r²SCAN gives Pd₅ZrCa₄ (space group P4/mmm) a volume per atom of 21.0 Å^3/atom.

GGA-PBEsol gives CoIr₃Ru₃ (space group R3m) a volume per atom of 13.3 Å^3/atom.

GGA-PBEsol predicts that K4Ag2SbBi (space group Amm2) has a volume per atom of 33.9 Å^3/atom.

GGA-PBEsol gives SnGa₃Pt₂Ba₂ (space group P1) a volume per atom of 23.9 Å^3/atom.

GGA-PBEsol predicts that MgZn2Se2Te (space group Cm) has a volume per atom of 25.5 Å^3/atom.

r²SCAN gives Al₅Co₂Rh₂Ru (space group Cm) a volume per atom of 12.5 Å^3/atom.

HSE gives HfKO₃ (space group C2/m) a volume per atom of 14.3 Å^3/atom.

r²SCAN gives La5Ag3 (space group P4/mmm) a volume per atom of 29.9 Å^3/atom.

r²SCAN gives Ni₂ZrSi₆ (space group Immm) a volume per atom of 14.8 Å^3/atom.

GGA-PBEsol gives Sn₂Si₇C₃ (space group Cm) a volume per atom of 16.3 Å^3/atom.

Experimentally, PdRb2N2O4Cl2 (Cmce) has a volume of 20.71 Å³/atom (diffraction). GGA-PBEsol gives PdRb₂N₂O₄Cl₂ (space group Cmce) a volume per atom of 20.1 Å^3/atom.

PET-MAD-S 1.6 (machine-learned potential) predicts that Mo₂CSi (space group P6̄m2) has a volume per atom of 12.4 Å^3/atom.

MACE-MPA-0 (machine-learned potential) gives Co₂Mn₅ (space group C2/c) a volume per atom of 10.6 Å^3/atom.

r²SCAN predicts that Ga₂YLa (space group P4/mmm) has a volume per atom of 24.7 Å^3/atom.

HSE predicts that AgScTe₂ (space group P4̄2₁m) has a volume per atom of 26.8 Å^3/atom.

r²SCAN gives ZnTaTiC (space group R3m) a volume per atom of 14.0 Å^3/atom.